Calculated properties

Formula & Symmetry & measured & Method & Result \\
\hline
BiTi₈O₇ & Cmmm, no. 65 & - & DFT (r2SCAN) & bulk modulus B_0 165 GPa \\
strontium monoxide & P6₃/mmc, no. 194 & SrO (Fm-3m): formation enthalpy -592 kJ/mol (298 K, Kubaschewski thermochemical tables) & DFT (r2SCAN) & heat of formation -2.88 eV/atom \\
Ca₂GeSiN₄ & I4̄, no. 82 & - & DFT-PBEsol & volumetric mass density 3.96 g/cm3; decomposition energy (negative if stable) 10 meV atom⁻¹ \\
Ag₂HgSiSeS₃(010) surface & Cm, no. 8 & - & the study of adsorption in HSE06+D4 (starting from r²SCAN's structures) & ΔE_ads(CO) at the HSE06-D4 level -0.48 eV \\